Simulation summary

[PBEsol] ScAuGa in P-6m2 (remark: without LO-TO splitting): maximum zone-center phonon frequency (no LO-TO splitting) = 226 1/cm
[r²SCAN+SOC] SnSi2 in I4/mmm: density of states within about 0.2 eV of the Fermi energy = 0.438 states/eV per atom, mean magnitude of the group velocity on the Fermi surface = 13.13 10⁵ m/s
[MACE-MPA-0 (machine-learned potential)] CaMgAl4 in F-43m: min. optical phonon freq. at Γ (imag. as negative) = 138.7 1/cm
[HSE06] LaScSb in I4/mmm: calculated E_gap = 0.00 eV
[HSE12s] Pt4Ag3 in R3: density of states within about 0.2 eV of the Fermi energy = 0.408 states/eV per atom
[r2SCAN] VNi5 in F-43m: volume = 11.0 A^3/atom
[MACE-MPA-0 (machine-learned potential)] PdSn3 in Pmmn, -1% biaxial strain in the (001) plane: volume = 23.7 A^3/atom; vs measured: unstrained PdSn3 (Cmce): volume 22.60 Å³/atom (diffraction)
[PBEsol] Ga7N3As4 in R3m, at 4 GPa: density of states within about 0.4 eV of the Fermi energy = 0.081 states/eV per atom